DFT results

GFN1-xTB (tight binding) gives Si7C3 (R3m) (+0.75% biaxial strain in the (0001) plane) a volume of 15.3 Å³ per atom.

PBE+D3(BJ) gives Ga2B3N4P (R3m) a volume of 9.1 Å³ per atom.

GFN1-xTB (tight binding) gives alpha-Si3N4 (P31c) (-0.5% uniaxial strain along [0001]) a volume of 11.4 Å³ per atom. When unstrained Si3N4 (P31c) is measured, the volume is 10.49 Å³/atom (diffraction).

DFT (PBEsol) predicts that Mg3Cu2P2S (P4/mmm) has a volume of 15.8 Å³ per atom.

SevenNet-l3i5 (machine-learned potential) predicts that CaV2O6 (C2/m) has a volume of 15.6 Å³ per atom.

DFT (PBEsol) gives Pb2HfTiO6 (I4mm) (+2% biaxial strain in the (100) plane) a volume of 13.4 Å³ per atom.

PBE+D3(BJ) predicts that LuLaTe6 (Amm2) has a volume of 29.7 Å³ per atom.

DFT (PBE) predicts that In2Ga3Al3N8 (Cm) has a volume of 12.3 Å³ per atom.

DFT (PBE) gives BaZrS3 (P63/mmc) a volume of 25.9 Å³ per atom.

PBE+U+D3(BJ)-ATM predicts that ScCu2AlO4 (P-3m1) has a volume of 11.5 Å³ per atom.

PET-OMat-S (machine-learned potential) gives SnSi4Ge5 (I-4) (-1.6% uniaxial strain along [001]) a volume of 23.1 Å³ per atom.

PET-OMat-S (machine-learned potential) predicts that In4N2PSb (Cm) has a volume of 22.9 Å³ per atom.